r²SCAN predicts that Hf2 Ni1 V3 (#166) has a plasma energy of 3.3 eV, a root mean square Fermi speed of 0.26 ×10⁶ m/s, a coupling weighted logarithmic mean phonon energy of 17 meV, a coupling weighted root mean square phonon energy of 21 meV, a lambda times mean square phonon energy of 300 meV² and a phonon energy below which half of lambda lies of 20 meV. r²SCAN predicts that gadolinium hafnate (#12) (temp. 600 K) has a frequency below which heat is carried (50%) of 45 cm-1 and a frequency below which heat is carried (90%) of 247 cm-1. r²SCAN predicts that Al1 Ge1 O5 Y1 (#55) has a nearest neighbours (Ge–O) of 1.75 Å, a nearest neighbours (Al–O) of 1.88 Å and a nearest neighbours (Y–O) of 2.28 Å. HSE06+SOC gives Cu1 Ga1 O1 S1 (#14) a undoped carriers of each sign (900 K) of 2.3e+16 per cm³. r²SCAN gives Al1 Mo1 O7 V1 (#62) an electronic permittivity of 3.42, an ionic permittivity of 5.63, a refractive index of 1.85, a birefringence of 0.229, a reflectance below the gap of 0.089 and an electronic polarisability of 15.0 Å³ per formula unit. r2SCAN and r2SCAN+rVV10 gives Al1 Ga1 Se1 Te3 Zn1 (#1) (remark: signs depend on the cell's orientation) a Pockels coefficient (r51) of -0.56 pm/V, a Pockels coefficient (r22) of 0.46 pm/V, a Pockels coefficient (r32) of 0.46 pm/V, a Pockels coefficient (r11) of 0.22 pm/V, a Pockels coefficient (r62) of 0.18 pm/V and a Pockels coefficient (r33) of 0.17 pm/V. r2SCAN+U gives AgNiGaF6 (P-31c) (remark: without LO-TO splitting) a highest zone-center phonon of 527 cm-1. r²SCAN predicts that Cu2CdSiTe2S2 (C2) has a rms displacement at 298 K (Cu, a) of 0.132 Å, a rms displacement at 298 K (Cu, b) of 0.132 Å, a rms displacement at 298 K (Cu, c) of 0.131 Å, a rms displacement at 298 K (Cd, a) of 0.134 Å, a rms displacement at 298 K (Cd, b) of 0.124 Å and a rms displacement at 298 K (Cd, c) of 0.124 Å. r²SCAN gives As2 Be1 (#15) (temp. 600 K) a cubic forces at classical thermal displacements percent of harmonic of 21, a four phonon percent of heat carrying phonons scattering of 12 and a tunnelling percent of conductivity of 1. r²SCAN predicts that iridium dioxide (#136) (temp. 600 K) has a frequency below which heat is carried (50%) of 133 cm-1 and a frequency below which heat is carried (90%) of 240 cm-1. HSE06+SOC gives electrons in Ba3SrN2F2 (Cm) a Seebeck coefficient at 600 K (doping 1e+18 per cm³) of -620 μV/K, a Seebeck coefficient at 600 K (doping 1e+19 per cm³) of -422 μV/K, a Seebeck coefficient at 600 K (doping 1e+20 per cm³) of -231 μV/K and a Seebeck coefficient at 600 K (doping 1e+21 per cm³) of -74 μV/K. r²SCAN predicts that WFeB (Pnma) has a rms displacement at 298 K (B, a) of 0.067 Å, a rms displacement at 298 K (B, b) of 0.062 Å and a rms displacement at 298 K (B, c) of 0.069 Å. r2SCAN+SOC gives holes in Cd2SnGeAs4 (I-4) (remark: The undoped crystal's own electrons and holes change the coefficient by 10 μV/K or more up to 10¹⁸ per cm³ at 300 K, up to 10¹⁹ at 600 K and up to 10²⁰ at 900 K, and the second set's often at heavier doping and lower temperature too. Those values, of which some even have their sign reversed, hang on the gap, and on giving electrons and holes the same relaxation time. r2SCAN usually makes a gap too narrow. HSE06 gives these bands a gap of 0.39 eV) a Seebeck coefficient at 600 K (doping 1e+18 per cm³) of -36 μV/K, a Seebeck coefficient at 600 K (doping 1e+19 per cm³) of 218 μV/K, a Seebeck coefficient at 600 K (doping 1e+20 per cm³) of 181 μV/K and a Seebeck coefficient at 600 K (doping 1e+21 per cm³) of 77 μV/K. r²SCAN gives neodymium oxyhydride (#129) (temp. 300 K) a lattice thermal conductivity (a) of 15 W/(m K), a lattice thermal conductivity (b) of 15 W/(m K) and a lattice thermal conductivity (c) of 13 W/(m K). r²SCAN gives P3 Sr1 (#12) (temp. 600 K) a cubic forces at classical thermal displacements percent of harmonic of 26, a four phonon percent of heat carrying phonons scattering of 16 and a tunnelling percent of conductivity of 15. r²SCAN predicts that Cl4 Gd1 Li1 (#88) (temp. 300 K) has a lattice thermal conductivity within one 100 nm grain (a) of 1.1 W/(m K), a lattice thermal conductivity within one 100 nm grain (b) of 1.1 W/(m K) and a lattice thermal conductivity within one 100 nm grain (c) of 1.3 W/(m K). r²SCAN predicts that Ba5 Nb2 O10 (#36) has a spontaneous polarisation of 2.1 μC/cm², a switching barrier upper bound of 13.4 meV/atom, a polar well depth upper bound of 13.4 meV/atom, an ideal switching field upper bound of 94.1 MV/cm and a non-polar reference's energy above the crystal of 13.4 meV/atom. r²SCAN gives Cu1 O14 S2 Tb2 Te2 (#2) a volume of 13.4 Å³/atom. Measurements on Cu1 O14 S2 Tb2 Te2 (P-1) find a volume of 13.54 Å³/atom (298 K, diffraction). r2SCAN and PBEsol+U gives chromium mononitride (#194) a highest polar longitudinal frequency of 653 cm-1. r²SCAN gives Ca2 Ho1 O6 Ta1 (#14) (temp. 300 K) a frequency below which heat is carried in 100 nm grains (50%) of 71 cm-1 and a frequency below which heat is carried in 100 nm grains (90%) of 281 cm-1. r²SCAN predicts that BaCaO2 (Pnma) has a rms displacement at 298 K (Ba, a) of 0.086 Å, a rms displacement at 298 K (Ba, b) of 0.090 Å, a rms displacement at 298 K (Ba, c) of 0.088 Å, a rms displacement at 298 K (Ca, a) of 0.079 Å, a rms displacement at 298 K (Ca, b) of 0.083 Å and a rms displacement at 298 K (Ca, c) of 0.077 Å. r²SCAN predicts that MnP-type nickel monosilicide has a resistivity rise at 300 K of 0.39 % per K, a resistivity at 77 K of 1.0 μΩ cm, a resistivity of 8nm wire along best of three axes at 300 K of 17 μΩ cm, a current weighted mean free path at 300 K of 14 nm, a Drude lifetime at 300 K of 18 fs and an electronic thermal conductivity by Wiedemann Franz at 300 K of 79 W/(m K). r2SCAN+rVV10 gives Br2 H1 La1 (#194) a formation energy of -1.83 eV/atom. r²SCAN gives Er2 O4 Sr1 (#62) (temp. 600 K) a median free path (heat carriers) of 13 nm, a median speed (heat carriers) of 2.6 km/s and a median lifetime (heat carriers) of 4.4 ps.